Computed values

formula & symmetry & case & method & remark & volume [Å³/atom] & experiment \\
\hline
ZrTaCN & R-3m & - & SevenNet-0 (machine-learned potential) & - & 11.9 & - \\
niccolite (NiAs) & - & (0001) biaxial strain, ε = +2.25% & PBEsol & - & 14.2 & unstrained NiAs (P63/mmc): volume 14.07 Å³/atom (diffraction) \\
BiZnP & P3m1 & - & rSCAN & - & 21.4 & - \\
RhCo & Pnma & - & MS-B86bl & - & 12.4 & - \\
C$_{18}$H$_{10}$Te$_4$ & P-1 & P = 4.5 GPa & HSE06+D3(BJ) & - & 10.4 & - \\
RuMo4Ni & P3m1 & at 5 GPa & r2SCAN & - & 14.4 & - \\
BiFeBa$_2$O$_6$ & Fm-3m & - & MS-B86bl & not the ground state & 14.6 & - \\
Ni$_9$Rh$_2$Cr & P4/mmm & - & PBEsol & - & 11.0 & - \\
Cs2NaScCl6 double perovskite & Fm-3m & - & r2SCAN & - & 29.0 & - \\
SrBiFeNbO6 & R3 & -2.25% biaxial strain in the (0001) plane & SevenNet-l3i5 (machine-learned potential) & - & 13.5 & - \\
ordered Ta$_{1.5}$Nb$_{0.5}$O$_5$ & P1 & uniaxial [100] strain of +3% & PET-OMat-S+D3(BJ) (machine-learned potential) & - & 12.3 & - \\
Ni$_2$PdPtFe$_4$ & Cmmm & - & r²SCAN+rVV10 & - & 12.4 & - \\